Formula; Space group; Case; Theory; Average volume per atom [Å^3/atom]; experiment
anatase (TiO2); -; +2% (001) biaxial strain; GGA-PBEsol; 11.5; unstrained TiO2 (I41/amd): volume 11.17 Å³/atom (diffraction)
CdGeN2; R3m; -; DFT-LDA; 13.3; -
Li2PdGa; F-43m, No. 216; -; GGA-PBEsol; 13.6; -
zinc blende Si0.5Ge0.5; F-43m, No. 216; +0.5% (001) biaxial strain; DFT-LDA; 20.7; -
KAuTe; P63/mmc, No. 194; -; GGA-PBEsol; 30.7; volume 30.36 Å³/atom (diffraction)
scheelite SrWO4; -; -; PET-OMAD-S (machine-learned potential); 14.4; -
wurtzite BP; -; at 8 gigapascals; r2SCAN meta-GGA; 11.1; BP (F-43m) at ambient pressure: volume 11.68 Å³/atom (diffraction)
lonsdaleite (C); -; -; GGA-PBE; 5.7; volume 5.56 Å³/atom (diffraction)
brucite MgH2O2; -; +2% (0001) biaxial strain; PBE+D3(BJ); 8.2; unstrained MgH2O2 (P-3m1): volume 8.20 Å³/atom (diffraction)
Ni2AgGe; Fm-3m, No. 225; -; DFT-LDA; 12.4; -
ordered Ge0.75Si0.25; P3m1, No. 156; -; GFN1-xTB (tight binding); 23.7; -
delta′-NbN; P63/mmc; +1% biaxial strain in the (0001) plane; PET-MAD-S 1.6 (machine-learned potential); 10.9; unstrained NbN (P63/mmc): volume 10.55 Å³/atom (diffraction)